Calculated properties

AlCo₃Hf₂ (P-3m1, trigonal)
functional: r²SCAN
maximum magnetic moment on an individual atom: 1.22 μ_B
saturation magnetization: 0.27 T
modulus of the electron spin polarization P(EF): 99 %
energy gain of the FM state over the most stable alternative spin configuration: 12 meV per magnetic atom

ZrPdCoO₆ (P2₁, monoclinic)
functional: r2SCAN+U
remark: the magnetic order is undecided
maximum magnetic moment on an individual atom: 0.39 μ_B
saturation magnetization: 0.13 T
modulus of the electron spin polarization P(EF): 100 %
energy gain of the FM state over the most stable alternative spin configuration: 0.0 meV per magnetic atom

Ta₂CuO₆ (P2₁/c, monoclinic)
functional: r²SCAN
maximum magnetic moment on an individual atom: 0.70 μ_B
saturation magnetization: 0.00 T
energy gain of the FM state over the most stable alternative spin configuration: -2 meV per magnetic atom

HgNiO2 (P63/mmc)
functional: r2SCAN+U
maximum magnetic moment on an individual atom: 1.69 μ_B
saturation magnetization: 0.00 T
energy gain of the FM state over the most stable alternative spin configuration: -12 meV per magnetic atom

AgLi₄O₃ (Pmmm, orthorhombic)
functional: HSE
maximum magnetic moment on an individual atom: 0.47 μ_B
saturation magnetization: 0.00 T
energy gain of the FM state over the most stable alternative spin configuration: -2 meV per magnetic atom

TiZrO₃ (Pbca, orthorhombic)
functional: r2SCAN+U
maximum magnetic moment on an individual atom: 0.76 μ_B
saturation magnetization: 0.00 T
energy gain of the FM state over the most stable alternative spin configuration: -27 meV per magnetic atom

CuMn₂ (Fmmm, orthorhombic)
functional: r²SCAN
maximum magnetic moment on an individual atom: 3.69 μ_B
saturation magnetization: 0.00 T
modulus of the electron spin polarization P(EF): 0.00 %
energy gain of the FM state over the most stable alternative spin configuration: -170 meV per magnetic atom

GdIrO3 (Imma)
functional: r²SCAN
remark: the magnetic order is undecided
maximum magnetic moment on an individual atom: 6.83 μ_B
saturation magnetization: 0.18 T
modulus of the electron spin polarization P(EF): 94 %
energy gain of the FM state over the most stable alternative spin configuration: -9 meV per magnetic atom

Ru2FeSn (Fm-3m)
functional: r²SCAN
maximum magnetic moment on an individual atom: 3.35 μ_B
saturation magnetization: 0.86 T
modulus of the electron spin polarization P(EF): 8 %
expt.: ordered moment 3.16 μB (for Fe, 15 K, neutron powder diffraction), saturation moment per atom 0.825 μB (Heusler, 77 K, in a field of 7 kOe)

MnBaSbSe₄ (Pnnm, orthorhombic)
functional: r²SCAN
maximum magnetic moment on an individual atom: 4.14 μ_B
saturation magnetization: 0.00 T
energy gain of the FM state over the most stable alternative spin configuration: -118 meV per magnetic atom

Ir₃Ni₄Ta₂Se (Cmmm, orthorhombic)
functional: r2SCAN+rVV10
remark: the magnetic order is undecided
maximum magnetic moment on an individual atom: 0.06 μ_B
saturation magnetization: 0.02 T
modulus of the electron spin polarization P(EF): 2 %
energy gain of the FM state over the most stable alternative spin configuration: 0.0 meV per magnetic atom

Mn₂MoB₄ (Immm, orthorhombic)
functional: r²SCAN
maximum magnetic moment on an individual atom: 2.21 μ_B
saturation magnetization: 0.83 T
modulus of the electron spin polarization P(EF): 23 %
energy gain of the FM state over the most stable alternative spin configuration: 13 meV per magnetic atom

ZnYbTlCl₇ (P-1, triclinic)
functional: r²SCAN
remark: the magnetic order is undecided
maximum magnetic moment on an individual atom: 0.85 μ_B
saturation magnetization: 0.00 T
energy gain of the FM state over the most stable alternative spin configuration: -1 meV per magnetic atom

AgTaSb2Te6 (P-3)
functional: r2SCAN+rVV10
remark: the magnetic order is undecided
maximum magnetic moment on an individual atom: 0.34 μ_B
saturation magnetization: 0.00 T
modulus of the electron spin polarization P(EF): 0.00 %
energy gain of the FM state over the most stable alternative spin configuration: -3 meV per magnetic atom

CuMoCa₂ (Pmma, orthorhombic)
functional: r²SCAN
maximum magnetic moment on an individual atom: 1.04 μ_B
saturation magnetization: 0.00 T
modulus of the electron spin polarization P(EF): 0.00 %
energy gain of the FM state over the most stable alternative spin configuration: -30 meV per magnetic atom

WFe₆O₁₂ (R-3, rhombohedral)
functional: HSE
maximum magnetic moment on an individual atom: 3.97 μ_B
saturation magnetization: 0.00 T
energy gain of the FM state over the most stable alternative spin configuration: -107 meV per magnetic atom